Formula & Space group & System & Method & Remark & Result & measured \\
\hline
ZrAu & Pm$\bar{3}$m & - & DFT (PBEsol) & - & calculated band gap 0.00 eV & - \\
Sr$_{2}$Hg & Pnma & - & r2SCAN meta-GGA & - & density 5.43 g/cm³; energy above competing phases 18 meV/atom; cohesive energy 1.75 eV/atom; states at Fermi level 0.97 per eV per atom & - \\
K$_{2}$PtAs$_{2}$ & Cmcm & - & r2SCAN meta-GGA & - & electronic permittivity 8.19; lowest optical vibration at Γ 24 cm⁻¹; highest vibration at Γ, with the longitudinal shift 290 cm⁻¹ & - \\
tetragonal spinel lithium zinc niobate & - & - & r²SCAN+rVV10 & - & volume 10.9 Å³/atom & volume 11.09 Å³/atom (diffraction) \\
LiTi$_{4}$Si$_{4}$ & C2/m & - & r2SCAN meta-GGA & - & density 3.90 g/cm³; cohesive energy 4.99 eV/atom; states at Fermi level 0.493 per eV per atom & - \\
KTa$_{3}$S$_{6}$ & R32 & - & r²SCAN+rVV10 & - & magnetic moment 0.00 μB/atom & - \\
Li2Sn2Te3 & R-3m & - & r²SCAN+rVV10 & - & volume 28.2 Å³/atom & - \\
RbInTe$_{2}$ & I4/mcm & carriers: electrons & PBEsol, with the gap widened to HSE06's & - & electronic permittivity with the gap widened to HSE06's 6.4; static permittivity with the gap widened to HSE06's 10.1 & - \\
Li$_{4}$RhH$_{4}$ & I4/m & - & r²SCAN+rVV10, from the optical spectrum & - & plasma energy of the free electrons 4.05 eV & - \\
Ba$_{3}$CaPt$_{2}$ & R3m & - & r2SCAN meta-GGA & - & density 5.57 g/cm³; energy above competing phases 47 meV/atom; cohesive energy 3.96 eV/atom; states at Fermi level 0.38 per eV per atom & - \\
NaSi$_{2}$P$_{5}$ & C2/m & - & r²SCAN+rVV10 & - & density 2.25 g/cm³; energy above competing phases 37 meV/atom; cohesive energy 3.81 eV/atom & - \\
Ni$_{3}$ZnGa$_{2}$ & P6/mmm & - & r2SCAN meta-GGA & - & density 7.61 g/cm³; energy above competing phases 66 meV/atom; cohesive energy 3.81 eV/atom; states at Fermi level 0.36 per eV per atom & - \\
PbInNbS$_{2}$ & R3m & - & PBE with spin-orbit coupling & - & mean spin splitting at the Fermi level in PBE 183 meV & - \\
Zr$_{4}$TiNb$_{5}$Al$_{2}$ & Pm & - & r2SCAN meta-GGA & - & formation energy -0.16 eV/atom & - \\
SrPd2Al2 & I4/mmm & - & r2SCAN meta-GGA & - & formation energy -0.75 eV/atom & - \\
Li3BiBrCl5 & P1 & - & r2SCAN meta-GGA & - & largest coupling of a longitudinal thickness vibration 11.9 %; largest longitudinal piezoelectric strain coefficient 34.3 pC/N; largest longitudinal piezoelectric stress coefficient 0.78 C/m²; largest longitudinal piezoelectric voltage coefficient 219.1 mV m/N; hydrostatic piezoelectric coefficient 20.9 pC/N; largest piezoelectric shear coefficient 47.2 pC/N & - \\
beryllium polyphosphate (BeP$_{2}$O$_{6}$) & P4$_{3}$2$_{1}$2 & - & r²SCAN+rVV10 & - & lowest optical vibration at Γ -40 cm⁻¹; highest vibration at Γ, with the longitudinal shift 1404 cm⁻¹ & - \\
K$_{3}$AgBr$_{4}$ & R3m & - & r²SCAN+rVV10 & without LO-TO splitting & highest zone-center phonon 148 cm-1 & - \\
RbMgSb & P4/nmm & - & r²SCAN+rVV10 with independent particles and r²SCAN+rVV10's gap & - & electronic permittivity by independent particles 7.41; spread of the onset of absorption between polarisations 0.44 eV & - \\
monoclinic tantalum(IV) telluride & C2/m & - & optB86b-vdW & - & formation energy -0.35 eV/atom & - \\
SrCo$_{2}$Al$_{9}$ & P6/mmm & - & phonons alone in r²SCAN, at 300 K & - & mean free path of electrons at 300 K 28.3 nm & - \\
Cs3NaTiO4 & P212121 & temperature: 300 & Boltzmann equation in PET-MAD, on a structure that the potential relaxed and DFT didn't & - & mean lattice thermal conductivity at 300 K by the Boltzmann equation in a learned potential 0.53 W/(m K); lattice thermal conductivity in its best direction at 300 K by the Boltzmann equation in a learned potential 0.74 W/(m K); lattice thermal conductivity in its worst direction at 300 K by the Boltzmann equation in a learned potential 0.36 W/(m K); ratio of the best direction's lattice thermal conductivity to the worst's at 300 K by the Boltzmann equation in a learned potential 2.06; mean lattice thermal conductivity with one isotope of each element at 300 K by the Boltzmann equation in a learned potential 0.53 W/(m K); mean width of the phonons, as a share of their frequency, at 300 K by the Boltzmann equation in a learned potential 7.3 % & - \\
NaZrNSe & Pmmn & - & r²SCAN+rVV10 & - & calculated band gap 1.51 eV & - \\
BaAg$_{4}$Te$_{3}$ & P4/mmm & - & HSE06 hybrid DFT & - & calculated least direct gap 1.04 eV & - \\
AuSb$_{6}$ & R$\bar{3}$ & - & r2SCAN meta-GGA & - & mean absorption of a small sphere in water from 700 to 1350 nm 0.9 μm² per μm³; mean absorption of a small sphere in water from 400 to 700 nm 4.5 μm² per μm³ & - \\
AgPb$_{2}$InS$_{4}$ & C2/m & - & r²SCAN+rVV10 & - & lowest optical vibration 31 cm⁻¹; highest vibration at Γ, with the longitudinal shift 276 cm⁻¹ & - \\
PtGeSe & R3 & - & HSE06 hybrid DFT & - & band gap by HSE06 1.11 eV & - \\
SrCaZr2O6 & P42mc & - & r2SCAN meta-GGA & - & volume 13.4 Å³/atom & - \\
Si4O5(PO4)2 & P-1 & - & PBEsol, harmonic & - & lowest optical phonon at Γ (negative if imaginary) by PBEsol 63 cm⁻¹; highest phonon at Γ without the LO shift by PBEsol 1211 cm⁻¹; lowest phonon among the waves that double the cell (negative if imaginary) by PBEsol 14 cm⁻¹; most imaginary phonon (negative, or 0 if there is none) by PBEsol 0 cm⁻¹; top of the phonon spectrum by PBEsol 1275 cm⁻¹; mean phonon frequency by PBEsol 553 cm⁻¹ & - \\
CsGaO2 & C2/c & - & r2SCAN meta-GGA & - & volume 21.6 Å³/atom & - \\
K$_{3}$Na$_{3}$(NO$_{2}$)Br$_{5}$ & P1 & - & r2SCAN meta-GGA & - & highest vibration at Γ, without the longitudinal shift 1359 cm⁻¹; frequency of the strongest infrared line 1277 cm⁻¹; share of the strongest infrared line in the strength of all 48 %; strength of the strongest infrared line 1037 km/mol per formula unit; strength per volume of all the infrared lines 5.84 km/mol per Å³ & - \\
K$_{2}$Zn(N$_{3}$)$_{4}$ & I$\bar{4}$2m & - & r2SCAN meta-GGA & - & calculated band gap 4.17 eV & - \\